Computed values

compound, symmetry, case, experiment, theory, remark, result
SrMg2In9, "P4/mmm, No. 123", "neutral Sr on the Mg site (Sr_Mg), 24-atom cell, from the pure elements", -, hybrid DFT (HSE06), doubtful: it includes the strain energy of another functional's geometry, defect formation energy -0.9 eV
Zr2TiSe6, -, "neutral Ti on the Zr site (Ti_Zr) in a sheet, 36-atom cell", -, DFT (PBEsol), -, WF 5.3 eV
Sc4Ni3In, "C2/m, No. 12", -, -, HSEsol+SOC, -, calculated energy band gap 0.0 eV
LaY4, "R-3m, No. 166", "(0001) surface, 14.4 Å film", -, hybrid DFT (HSE06), -, DOS within ~0.2 eV of EF 1.368 states/eV per atom
Pt2PdSn6, P-3m1, "(10-10) surface, 7.9 Å film", -, DFT (r2SCAN), -, WF 4.5 eV
LaAu2Ge2, "I4/mmm, No. 139", "neutral Au vacancy (V_Au), 25-atom cell", -, mBEEF, -, DOS within ~0.4 eV of EF 0.324 states/eV per atom
CaCo2As2, "P4/nmm, No. 129", -, "CaCo2As2 (I4/mmm): ordered moment 0.37 μB (for Co, 10 K, saturation magnetisation)", hybrid DFT (HSE06), -, DOS within ~0.2 eV of EF 0.300 states/eV per atom; spin polarization near the Fermi level 1.14 %; largest single-site spin moment (m_max) 1.989 μB
perovskite ZnGeO3, "Pnma, No. 62", "(100) surface, 7.6 Å film", -, MS-B86bl, -, electron affinity χ 4.7 eV
RhAg3Zn4, P4/mmm, "neutral Zn-on-Ag antisite (14-fold site), 32-atom cell, from the pure elements", -, DFT (r2SCAN), -, defect formation energy 0.0 eV
PtPdTe2Se2, "Pc, No. 7", "neutral Pd on the Te site (Pd_Te) (next to 1 Pd, 2 Pt and 1 Se), 24-atom cell, from the pure elements", -, r2SCAN+SOC, doubtful: it includes the strain energy of another functional's geometry, defect formation energy 0.5 eV
Nb2CrRu, "P4/mmm, No. 123", -, -, PBEsol+DMFT, -, largest paramagnetic-state d-shell local moment at long times 0.138 μB; max. d-shell μ_inst 1.847 μB; effective mass enhancement 1.147
HfZrTi2As2, "I4mm, No. 107", "neutral Ti on the Zr site (Ti_Zr), 30-atom cell, from the pure elements", -, hybrid DFT (HSE06), doubtful: it includes the strain energy of another functional's geometry, defect formation energy 0.8 eV
VTiTaC3, "P3m1, No. 156", "neutral O interstitial (O_i), 24-atom cell, from the pure elements", -, hybrid DFT (HSE06), doubtful: it includes the strain energy of another functional's geometry, defect formation energy 2.8 eV
MgLa2GeO6, "R-3, No. 148", "substitutional Hf on the Mg site (Hf_Mg), 1 in 4", -, DFT (r2SCAN), "doubtful: the moment doesn't fit the electron count, so bands are partly filled on this k-mesh", net spin magnetic moment per cell 1.863 μB; largest single-site spin moment (m_max) 0.356 μB
NiCo, "P2/m, No. 10", -, "Co0.5Ni0.5 (alloy, fcc, Fm-3m): saturation moment per atom 1.173 μB (298 K)", DFT (r2SCAN), -, magnetic moment 1.3 μ_B/atom
hexagonal MoSi2, -, "substitutional Pd on the Si site (Pd_Si), 1 in 18", -, DFT (r2SCAN), -, a-axis lattice constant 4.644 Å; c-axis lattice parameter 6.507 Å; mean dopant–neighbour distance over the 10 closest atoms 2.634 Å; relative change in volume per atom 1.512 %
Ti2NbAl3, "P-3m1, No. 164", -, -, DFT (PBEsol), -, DOS within ~0.4 eV of EF 0.681 states/eV per atom
Hf5AgSn3, "P63/mcm, No. 193", "neutral Hf on the Sn site (Hf_Sn), 36-atom cell, from the pure elements", -, SevenNet-l3i5 (machine-learned potential), -, defect formation energy 1.5 eV
NbMo, "Pm-3m, No. 221", "(110) surface, 6.8 Å film", -, DFT (PBEsol), -, WF 4.6 eV
ScAuZnAl, "F-43m, No. 216", -, -, hybrid DFT (HSE06), doubtful: it includes the strain energy of another functional's geometry, formation enthalpy -0.6 eV per atom
ScAgGe, "P-6m2, No. 187", -, -, DFT (r2SCAN), -, a-axis lattice constant 4.341 Å; c-axis lattice parameter 6.893 Å; density 6.656 g/cm³; average nearest-neighbor distance ⟨dNN⟩ 2.682 Å; minimum distance between any two atoms 2.587 Å
Y2O2BrI, "P4mm, No. 99", -, -, r2SCAN+D3(BJ)-ATM, -, effective mass of electrons 1.79 m_0
Mo3B2, P4/mbm, -, -, TASK, -, DOS within ~0.4 eV of EF 0.463 states/eV per atom
Sc2Zr2BiAs, "I4mm, No. 107", "neutral Zr on the Bi site (Zr_Bi), 30-atom cell", -, DFT (r2SCAN), -, "avg. 1NN radial relaxation around the defect (+ outward, − inward) -0.045 Å; maximum change in position of a host atom 0.102 Å"
ScBi3O6, "P21/c, No. 14", -, -, SevenNet-l3i5 (machine-learned potential), -, formation enthalpy -1.8 eV per atom
ZnSiO3, "Pnma, No. 62", -, -, HISS, -, calculated Eg (direct) 7.153 eV
Ba2MoO4, "I4/mmm, No. 139", "neutral B interstitial (B_i), 35-atom cell", -, vdW-DF2, -, DOS within ~0.4 eV of EF 0.376 states/eV per atom
Ca2PbBr6, "C2/m, No. 12", "two-dimensional crystal, 2 layers", -, r2SCAN+D3(BJ), -, effective mass of electrons 0.71 m_0
La6Ir2CoAu, "R3, No. 146", "substitutional Pt on the Ir site (Pt_Ir) (next to 1 Co and 6 La), 1 in 6", -, AM05, -, DOS within ~0.4 eV of EF 0.847 states/eV per atom
CrB4, Immm, -, -, PBEsol+DMFT, -, largest paramagnetic-state d-shell local moment at long times 0.036 μB; max. d-shell μ_inst 1.790 μB
wurtzite MnTe, -, -, "MnTe (NiAs type, P63/mmc): ordered moment 5 μB (for Mn)", hybrid DFT (HSE06), not the ground state, largest single-site spin moment (m_max) 4.535 μB
Hg2Zn3S4Se, Cm, "P substituting for S (site 3 of 4), 1 in 20", -, hybrid DFT (HSE06), -, substitution energy E_sub 2.4 eV